Calculated properties

compound	space group	theory	result	experimental value
NaIn2F7	Cmmm	HSE06	calculated least direct gap 6.10 eV; calculated band gap with spin-orbit coupling 6.05 eV	-
BaMg2Bi2	P-3m1	GW (G₀W₀@r2SCAN)	calculated least direct gap 1.42 eV; quasiparticle weight at valence top 0.77; quasiparticle weight at conduction bottom 0.79; calculated band gap with spin-orbit coupling 0.85 eV; calculated least direct gap with spin-orbit coupling 0.85 eV	-
CeRu4P12	Im-3	HSE06	calculated least direct gap 0.37 eV	band gap 0.09 eV (filled skutterudite, resistivity)
BaSr2IrO5	Immm	HSE06	calculated least direct gap 1.35 eV	-
Fe$_2$LiCs$_5$F$_{12}$	R-3m	r2SCAN+U	calculated least direct gap 4.02 eV	-
triclinic C9H6EuN3O7	P-1, no. 2	HSE06	calculated least direct gap 1.94 eV	-
CuC$_{10}$N$_2$H$_8$I$_2$Cl$_2$	P-1	HSE06	calculated least direct gap 3.08 eV; calculated band gap with spin-orbit coupling 3.06 eV	-
BaPdI$_4$O$_{12}$	P1	HSE06	calculated least direct gap 3.92 eV; calculated band gap with spin-orbit coupling 3.78 eV; calculated least direct gap with spin-orbit coupling 3.81 eV	band gap 1.97 eV (UV-vis diffuse reflectance)
ScY$_2$Li$_3$S$_6$	C2/m	HSE06	calculated least direct gap 3.30 eV; calculated band gap with spin-orbit coupling 2.79 eV	-
PdMn$_2$I$_6$	P-31m	r2SCAN+U+rVV10	calculated least direct gap 0.85 eV; calculated band gap with spin-orbit coupling 0.76 eV	-
InSBr	P3m1	HSE06	calculated least direct gap 3.31 eV; calculated band gap with spin-orbit coupling 3.22 eV	-
TcTl$_2$I$_2$Cl$_4$	C2/m	HSE06	calculated least direct gap 2.19 eV	-